CrV₂Se₂S₄ (Pc) by r2SCAN+rVV10 => average volume per atom 18.3 Å³ per atom
CePd₃As₂ (C2/m) by DFT-r2SCAN => average volume per atom 18.4 Å³ per atom [observed: volume = 18.14 Å³/atom (diffraction)]
K₂MgNp₂S₆ (C2/m) by r2SCAN+rVV10 => average volume per atom 27.1 Å³ per atom
La₆Ru₂Zn (C2/m) by DFT-r2SCAN => average volume per atom 28.1 Å³ per atom